| crystal | space group | case | theory | remark | result | experimental value |
|---|---|---|---|---|---|---|
| ZnMgCdS3 | No. 9 | - | DFT (r2SCAN) | - | enthalpy of formation -1.2 eV atom⁻¹ | - |
| InHgSbSe | No. 160 | on the lattice of HgInAsSe | DFT (r2SCAN) | - | calculated band gap 0.0 eV | - |
| SnPbZnMgS4 | No. 10 | +2.4% uniaxial strain along [010] | DFT (r2SCAN) | - | strain energy 2.358 meV per atom; uniaxial stress (tension positive) 1.455 GPa | - |
| Sn2YLi | No. 139 | - | rev-vdW-DF2 | - | near-Fermi-level density of states (DOS, window half-width ≈ 0.2 eV) 0.363 states/eV per atom; avg. Fermi velocity v_F 6.075 10⁵ m/s | - |
| YIrP2 | I-4m2 | on the lattice of YNiP2 | hybrid DFT (HSE06) | - | minimum optical phonon frequency ω_min at the Γ point (imaginary modes negative) 137.7 1/cm | - |
| GaBaGeF | No. 129 | - | DFT (r2SCAN) | - | near-Fermi-level density of states (DOS, window half-width ≈ 0.2 eV) 0.096 states/eV per atom | - |
| Cu2BaTe2 | No. 139 | - | DFT (r2SCAN) | - | calculated band gap 0.4 eV | - |
| GaBAs2 | P-4m2 | at 3 GPa | DFT (PBEsol) | - | average volume per atom 17 Å^3/atom | - |
| WMoSr2O6 | No. 2 | - | hybrid DFT (HSE06) | - | near-Fermi-level density of states (DOS, window half-width ≈ 0.4 eV) 0.300 states/eV per atom; highest phonon frequency at q = 0 for the cell used in the calculation 716.2 1/cm | - |
| beta-ZrSi | Cmcm | - | optPBE-vdW | - | average volume per atom 18 Å^3/atom | volume 17.49 Å³/atom (diffraction) |
| FeYSr2O6 | No. 225 | - | HSEsol | not the ground state | ν (Hill average) 0.298; polycrystalline longitudinal sound velocity 6.960 km s⁻¹; polycrystalline transverse sound velocity 3.732 km s⁻¹; elastic-constant Debye temperature T_D 534.2 K | - |
| Pd2La2SiAs | No. 187 | - | vdW-DF3-opt2 | doubtful: it includes the strain energy of another functional's geometry | enthalpy of formation -1.1 eV atom⁻¹ | - |
| Na3H2At | No. 139 | -2% biaxial strain in the (001) plane | DFT (PBEsol) | - | average volume per atom 20 Å^3/atom | - |
| titanium tritelluride | No. 11 | - | BEEF-vdW | - | average volume per atom 29 Å^3/atom | - |
| GaVF6 | No. 148 | on the lattice of NiGaF6 | SCAN+rVV10 | - | net magnetic moment μ 0.2 μB per atom | - |
| K3RbAg2Sb2 | Pm | - | DFT (LDA) | doubtful: it includes the strain energy of another functional's geometry | enthalpy of formation -0.4 eV atom⁻¹ | - |
| GaAu2Sb | No. 166 | - | PET-OMAD-S (machine-learned potential) | doubtful: it relaxed to a cell whose proportions differ from the given one's by over 8%; without LO-TO splitting | top zone-centre optical mode 180 1/cm | - |
| BaTeS2 | No. 99 | - | PET-OMAD-S (machine-learned potential) | - | average volume per atom 27 Å^3/atom | - |
| PtSnTiSe6 | No. 156 | +3.6% biaxial strain in the (0001) plane, other dimensions held | optB88-vdW | - | near-Fermi-level density of states (DOS, window half-width ≈ 0.2 eV) 0.333 states/eV per atom; strain energy 26.47 meV per atom; average in-plane stress (σ_xx + σ_yy)/2 (tensile > 0) 4.665 GPa | - |
| Hf3Te2 | I4/mmm | +1.5% biaxial strain in the (001) plane | vdW-DF-C09 | - | calculated band gap 0.0 eV | - |
| NiPtFe | No. 107 | +2.4% biaxial strain in the (110) plane, other dimensions held | DFT (r2SCAN) | - | minimum optical phonon frequency ω_min at the Γ point (imaginary modes negative) 106.1 1/cm | - |
| CuPtMg4 | No. 97 | - | PET-OMat-S (machine-learned potential) | - | average volume per atom 18 Å^3/atom | - |
| ScSeF | No. 12 | +0.75% biaxial strain in the (001) plane | MACE-MPA-0+D3(BJ) (machine-learned potential) | - | average volume per atom 18 Å^3/atom | - |
| CaZn2P2 | P-3m1 | -3% biaxial strain in the (0001) plane | DFT (PBEsol) | - | strain energy 21.23 meV per atom; average in-plane stress (σ_xx + σ_yy)/2 (tensile > 0) -6.282 GPa | - |
| ZrSi4C2Ge3 | No. 44 | - | hybrid DFT (HSE06) | - | enthalpy of formation 0.1 eV atom⁻¹ | - |
| Al2InScN4 | No. 115 | - | DFT (PBEsol) | - | average electron effective mass 0.27 m₀ | - |
| rock-salt barium monotelluride | No. 225 | - | BLYP | - | reciprocal of the direction-averaged inverse hole effective mass 0.381 m₀ | - |
| CaKAs | No. 129 | - | DFT (PBEsol) | without LO-TO splitting | top zone-centre optical mode 228 1/cm | - |
| InAlY2Br8 | No. 2 | on the lattice of Y2AlInI8 | DSH | - | calculated band gap 4.2 eV | - |
| Pb6SeSTe4 | No. 12 | - | DFT (LDA) | doubtful | average electron effective mass 0.11 m₀ | - |
| AuAg2 | No. 139 | - | hybrid DFT (HSE06) | - | average volume per atom 18 Å^3/atom | - |
| InGa2Zr | No. 123 | - | PET-MAD-S 1.6 (machine-learned potential) | - | bulk elastic modulus 82 GPa | - |